Simulation summary

Compound  Symmetry  lab value  Method  Result
Au2KRb3H6  P-3m1  -  r2SCAN  V/N 22.5 A^3/atom
SnZrCaBaO6  F-43m  -  r2SCAN  bandgap pressure coefficient αP 56.5 meV/GPa; theoretical band gap volume deformation potential -9.42 eV; theoretical slope of the minimum direct gap vs. ln(V/V0) -9.42 eV; bulk modulus under hydrostatic loading 167 GPa
PbTl4I6  Pbam  optical gap = 2.35 eV (at room temperature, from the optical absorption edge, on a crystal)  r2SCAN+rVV10  theoretical minimum direct band gap with spin-orbit coupling 1.95 eV
GaPtRuMg  F-43m  -  r2SCAN  ε2 at 0.5 eV excluding the intraband (Drude) term 24; ε2 at 0.75 eV excluding the intraband (Drude) term 15; ε2 at 1 eV excluding the intraband (Drude) term 12; ε2 at 1.25 eV excluding the intraband (Drude) term 11; ε2 at 1.5 eV excluding the intraband (Drude) term 15; ε2 at 2 eV excluding the intraband (Drude) term 16